Computed values

Task: estimate the SevenNet-0+D3(BJ) (machine-learned potential) result for AuITe (space group P21/c) (remark: doubtful: it relaxed to a cell whose proportions differ from the given one's by over 8%).
Answer: average volume per atom 30.2 Å3/atom
Measurements on AuITe (P21/c) find a volume of 32.36 Å³/atom (diffraction).

Task: estimate the vdW-DF2 result for matlockite (ClFPb).
Answer: average volume per atom 22.5 Å3/atom
When it is measured, the volume is 20.40 Å³/atom (diffraction).

Task: estimate the PET-OMat-S (machine-learned potential) result for AlMn2Sb (space group P21).
Answer: average volume per atom 15.6 Å3/atom

Q: What does PBEsol give for CHf4N3 (space group Pmmm) (at 3 gigapascals)?
A: The average volume per atom is 11.5 Å3/atom.

Q: What does revPBE+D3(BJ) give for CdCl2 (space group R-3m) (ε_biax = +2% in the (0001) plane)?
A: The average volume per atom is 25.0 Å3/atom.
As measured, unstrained CdCl2 (R-3m) has a volume of 24.94 Å³/atom (diffraction).

Q: What does PET-OMAD-S (machine-learned potential) give for Al3PtRh2 (space group Cmmm)?
A: The average volume per atom is 13.5 Å3/atom.

Task: estimate the PBE result for cubic Laves phase Al2Ca.
Answer: average volume per atom 21.4 Å3/atom
Measurements on it find a volume of 21.49 Å³/atom (diffraction).

Q: What does PBE give for ordered In0.5Ga0.25Al0.25Sb (space group P-42m)?
A: The average volume per atom is 33.2 Å3/atom.